PBE run on SnSiO4 (Cmmm, orthorhombic), (001) plane strained biaxially by +1%, remaining dimensions unchanged finished: calculated band gap = 1.9 eV
MACE-MPA-0 (machine-learned potential) run on CoNiGeSi (Pmc21, orthorhombic), -1.5% [100] uniaxial strain finished: energy relative to the unstrained cell = 0.615 meV/atom, uniaxial stress, positive in tension = -1.038 GPa
SevenNet-0 (machine-learned potential) run on Mn2OSe (R-3m, rhombohedral) finished: volume = 16 Å³/atom
LDA run on BaGd (Pm-3m, cubic) (remark: doubtful) finished: density of states within about 0.2 eV of the Fermi level = 3.436 states/eV per atom, spin polarisation near the Fermi level = -48.84 %
LDA run on HfPtS2Se2, ultrathin sheet, ε_biax = +1.6% in plane finished: mean electron effective mass = 0.37 m_e
PET-OMat-S (machine-learned potential) run on CdZnSe2 (P3m1) (remark: without LO-TO splitting) finished: highest zone-center phonon frequency = 195 cm-1
r²SCAN+D3(BJ) run on corundum-type Rh2O3, +1% (0001) biaxial strain finished: mean electron effective mass = 2.42 m_e
r2SCAN run on ZnIn2Se4 (I-4) finished: volume = 27 Å³/atom; vs expt.: volume 26.60 Å³/atom (diffraction)
rigid-ion Morse (force field) run on TiSiO4 (Cmmm, orthorhombic) finished: shear modulus (Hill average) = 128.7 GPa, Young's modulus (Hill average) = 332.7 GPa, Poisson's ratio (Hill average) = 0.293, longitudinal speed of sound in a polycrystal = 10.31 km/s, transverse speed of sound in a polycrystal = 5.579 km/s, elastic Debye temperature = 879.3 K
PBEsol run on GeSe, ultrathin sheet, +6% uniaxial strain along the shortest lattice vector, other dimensions fixed finished: ionization energy = 4.8 eV
PBEsol run on Sn2SiGeO8 (Cmmm) finished: formation energy = -1.9 eV/atom
PBEsol run on GeSn2N4 (P21/m, monoclinic), +1.5% [001] uniaxial strain finished: mean electron effective mass = 0.12 m_e